A sheet of ordered ZrSe₁.₅Te₀.₅ was studied in PBE+D3(BJ), where its DOS near E_F (about ±0.2 eV) equals 0.191 states/eV per atom. Mo2CoPtSi2 (R-3m) was studied in DFT (LDA), where its DOS near E_F (about ±0.2 eV) equals 0.822 states/eV per atom. In₄BSb₅ (R3m) was studied in vdW-DF, where its DOS near E_F (about ±0.2 eV) equals 0.107 states/eV per atom. Within r2SCAN+rVV10, FePdSi₄ (R3̄m) (under biaxial strain of -1.5% in the (0001) plane) is found to have a DOS near E_F (about ±0.2 eV) of 0.280 states/eV per atom. Within DFT-PBE, WTiO₄ (Cmmm) ((100) plane strained biaxially by -1.5%, remaining dimensions unchanged) is found to have a DOS near E_F (about ±0.2 eV) of 0.591 states/eV per atom, a strain energy E_s of 9.360 meV/atom and a mean in-plane stress σ_∥ (positive = tensile) of -9.499 GPa. NbZrO₄ (P4/mmm) (uniaxially strained by +1.2% along [110]) was studied in DFT-PBE, where its DOS near E_F (about ±0.2 eV) equals 0.759 states/eV per atom, its strain energy E_s equals 2.120 meV/atom and its applied uniaxial stress (σ > 0 for tension) equals 5.109 GPa. ZrPdAuIn (P4mm) was studied in DFT-PBE, where its DOS near E_F (about ±0.2 eV) equals 0.456 states/eV per atom and its average Fermi velocity equals 5.163 10⁵ m/s. Within BLYP, Sr₂TiNbO₆ (P4/mmm) (lattice parameters set to Sr₂ZrNbO₆ values) is found to have a DOS near E_F (about ±0.2 eV) of 0.267 states/eV per atom. Sc2TaBiN4 (P-6m2) was studied in PW91, where its DOS near E_F (about ±0.2 eV) equals 0.278 states/eV per atom. Within DFT-PBE, Pt₂MnGa (Fm3̄m) is found to have a DOS near E_F (about ±0.2 eV) of 0.515 states/eV per atom, an average Fermi velocity of 6.303 10⁵ m/s, a spin polarization around the Fermi energy of -16.92 % and a highest spin moment of any atom of 3.768 μ_B. Within DFT-PBEsol, ordered Ba₀.₅Ca₀.₅Pd₂As₂ (I4/mmm) is found to have a DOS near E_F (about ±0.2 eV) of 0.378 states/eV per atom. Nb2S5 (I4/mmm) was studied in DFT-PBE, where its DOS near E_F (about ±0.2 eV) equals 0.444 states/eV per atom. Ta₃Ti₂C₅ (C2/m) (uniaxially strained by -1.5% along [010]) was studied in DFT-r2SCAN, where its DOS near E_F (about ±0.2 eV) equals 0.286 states/eV per atom, its strain energy E_s equals 5.205 meV/atom and its applied uniaxial stress (σ > 0 for tension) equals -10.38 GPa. Ge₃C (C2/m) (under biaxial strain of -2% in the (010) plane) was studied in DFT (LDA), where its DOS near E_F (about ±0.2 eV) equals 0.062 states/eV per atom. Within BLYP, Ta2NbSi6 (C222) (+2% biaxial strain in the (001) plane) is found to have a DOS near E_F (about ±0.2 eV) of 0.328 states/eV per atom. indium oxide (In₂O₃) (P4̄m2) (lattice parameters set to Gd₂O₃ values) was studied in DFT-PBEsol, where its DOS near E_F (about ±0.2 eV) equals 0.262 states/eV per atom. Within revPBE, Ni (Im-3m) is found to have a DOS near E_F (about ±0.2 eV) of 1.706 states/eV per atom, an average Fermi velocity of 2.596 10⁵ m/s, a spin polarization around the Fermi energy of -70.03 % and a highest spin moment of any atom of 0.606 μ_B. As measured, Ni (Fm-3m) has an ordered moment of 0.6 μB (for Ni, reduced to saturation at 0 K). ordered Zr₀.₅Ti₀.₅NbN₂ (C2/m) (uniaxially strained by +1% along [100]) was studied in AM05, where its DOS near E_F (about ±0.2 eV) equals 0.348 states/eV per atom. ordered Ta₀.₅Nb₀.₅N (Imm2) (under biaxial strain of -1% in the (100) plane) was studied in DFT-PBEsol, where its DOS near E_F (about ±0.2 eV) equals 0.077 states/eV per atom, its strain energy E_s equals 5.353 meV/atom and its mean in-plane stress σ_∥ (positive = tensile) equals -7.936 GPa. MnNiAl₂ (P4/mmm) was studied in r2SCAN+rVV10, where its DOS near E_F (about ±0.2 eV) equals 0.424 states/eV per atom, its average Fermi velocity equals 4.832 10⁵ m/s, its spin polarization around the Fermi energy equals -4.69 % and its highest spin moment of any atom equals 2.437 μ_B. Within DFT-PBEsol, orthorhombic cobalt diantimonide (under biaxial strain of -2% in the (010) plane) is found to have a DOS near E_F (about ±0.2 eV) of 0.284 states/eV per atom, a strain energy E_s of 13.43 meV/atom and a mean in-plane stress σ_∥ (positive = tensile) of -5.638 GPa. MoReSe₄ (P6̄m2) was studied in DFT (LDA), where its DOS near E_F (about ±0.2 eV) equals 0.519 states/eV per atom. Within PBE+D3(BJ), NbWS₄ (P6̄m2) (under biaxial strain of +3% in the (0001) plane) is found to have a DOS near E_F (about ±0.2 eV) of 0.462 states/eV per atom, a strain energy E_s of 25.40 meV/atom and a mean in-plane stress σ_∥ (positive = tensile) of 7.385 GPa. Hf₅C₂N₃ (R3̄m) (under biaxial strain of -1.5% in the (0001) plane) was studied in DFT (LDA), where its DOS near E_F (about ±0.2 eV) equals 0.223 states/eV per atom.